{"compound": "YCoGa2", "space_group": "Cmmm", "method": "r²SCAN, from the optical spectrum", "Drude plasma frequency [eV]": 2.03}
{"compound": "rhombohedral N₃Sc₄", "space_group": "R3̄m", "system": "(0001) face", "method": "r²SCAN", "surface energy γ [J m⁻²]": 1.7}
{"compound": "tetragonal SeZr₃", "space_group": "P4₂/n", "method": "r²SCAN+D4", "bulk modulus B [GPa]": 123}
{"compound": "rhombohedral CdNi₂O₆Te", "space_group": "R3", "method": "Boltzmann equation in r²SCAN+U", "wave-like tunneling fraction of the lattice thermal conductivity at room temperature from the Boltzmann transport equation with r2SCAN+U [%]": 3.03, "r2SCAN+U BTE mode-averaged phonon linewidth normalized by frequency at room temperature [%]": 1.76}
{"compound": "Ta3Te2", "space_group": "I4/mmm", "system": "(001) surface", "method": "r²SCAN+D4", "surface energy γ [J m⁻²]": 0.2}
{"compound": "orthorhombic Ag₂SiO₃ (silver metasilicate)", "space_group": "P2₁2₁2₁", "system": "(010) face", "method": "r²SCAN", "surface energy γ [J m⁻²]": 0.8}
{"compound": "monoclinic Co₃Li₄O₁₆Sb₂Sn₃", "space_group": "Cm", "method": "r²SCAN+U+rVV10", "modulus of rigidity [GPa]": 69, "Young's modulus of elasticity [GPa]": 176}
{"compound": "monoclinic Pd₅Te₇", "space_group": "C2/m", "method": "r²SCAN, from the optical spectrum", "Drude plasma frequency [eV]": 3.34}
{"compound": "monoclinic Pb₄Zr₃TiO₁₂ (PZT 75/25)", "space_group": "Pm", "method": "HSE06 with spin-orbit coupling where it matters, averaged at 300 K", "average hole effective mass (HSE06) [m_0]": 0.75}
{"compound": "monoclinic As₂MnS₄", "space_group": "C2/m", "method": "harmonic phonons (r²SCAN+rVV10, with PBEsol+U's Born charges)", "r2SCAN frequency of the lowest optical mode at Γ (negative values denote imaginary frequencies) [cm^-1]": 9, "highest q = 0 phonon frequency from the analytic part of the r2SCAN dynamical matrix [cm^-1]": 375, "r2SCAN frequency of the softest cell-doubling mode (imaginary shown as negative) [cm^-1]": 7, "r²SCAN minimum phonon frequency (negative if imaginary, otherwise set to 0) [cm^-1]": 0, "maximum phonon frequency (r2SCAN) [cm^-1]": 377, "⟨ωph⟩ (r2SCAN) [cm^-1]": 189}
{"compound": "CaNb4O8", "space_group": "Cm", "method": "r²SCAN", "atomic volume [Å³/atom]": 12}
{"compound": "orthorhombic MoPt₂", "space_group": "Immm", "system": "(110) face", "method": "r²SCAN+rVV10", "surface energy γ [J m⁻²]": 2.5}
{"compound": "tetragonal HgMg₂Se₄Zn", "space_group": "I4̄2m", "method": "HSE06", "total magnetic moment per atom [μB per atom]": 0.0}
{"compound": "Zr3TaN2", "space_group": "P4/nmm", "method": "r²SCAN", "imaginary part of the interband dielectric function averaged over 800–2500 nm": 35.7, "average 700–1350 nm optical absorption per particle volume for a small spherical nanoparticle in water [μm² per μm³]": 5.0, "average 400–700 nm optical absorption per particle volume for a small spherical nanoparticle in water [μm² per μm³]": 22.4}
{"compound": "monoclinic MgO₄Zn₃", "space_group": "Cm", "method": "HSE06", "calculated Eg [eV]": 3.1, "measured": "Mg0.25Zn0.75O (alloy, wurtzite, P63mc): band gap 3.8 eV (film, 300 K, optical absorption)"}
{"compound": "MoRh2", "space_group": "Pnma", "system": "(010) surface", "method": "r²SCAN", "surface energy γ [J m⁻²]": 2.6}
{"compound": "tetragonal AgSnSe₂ (silver tin diselenide)", "space_group": "I4₁/amd", "method": "r²SCAN+rVV10", "total magnetic moment per atom [μB per atom]": 0.0}
{"compound": "rhombohedral GeInSe", "space_group": "R3̄m", "method": "HSE06", "minimum vertical separation between the two lowest conduction bands near the CBM (HSE06, up to 5 eV) [eV]": 0.87}
{"compound": "TcSi", "space_group": "P213", "method": "phonons alone in r²SCAN, at 300 K", "electron mean free path λ at room temperature (r2SCAN, with any SOC correction) [nm]": 2.4, "r2SCAN electron-phonon resistivity at room temperature, SOC-corrected where applicable [micro-ohm cm]": 67.33}
{"compound": "monoclinic double perovskite NbO₆ScSr₂", "system": "temperature: 300", "method": "Boltzmann equation in r²SCAN", "isotropic average of the lattice thermal conductivity at room temperature at the r2SCAN level [W/mK]": 3.19, "lowest directional κL at room temperature (r2SCAN, phonon BTE) [W/mK]": 3.06, "κph anisotropy ratio (max/min, 300 K, r2SCAN-BTE)": 1.08, "r2SCAN BTE mode-averaged phonon linewidth normalized by frequency at room temperature [%]": 3.20, "fraction of the phonon thermal conductivity carried by interband tunneling at room temperature (r2SCAN BTE) [%]": 21.00}
{"compound": "orthorhombic AgF₅Na₄", "space_group": "Immm", "system": "(103) face", "method": "r²SCAN", "surface energy γ [J m⁻²]": 0.5}
{"compound": "Mg(SH)Cl", "space_group": "P63mc", "method": "an optimally tuned hybrid", "calculated Eg [eV]": 6.5}
{"compound": "tetragonal GeLi₂Te₄Zn", "space_group": "I4̄", "method": "strained cells' stresses (r²SCAN+rVV10)", "longitudinal elastic modulus (AMSET input) [GPa]": 48}
{"compound": "hexagonal Ga2S3", "space_group": "P61", "method": "r²SCANh", "total magnetic moment per atom [μB per atom]": 0.0}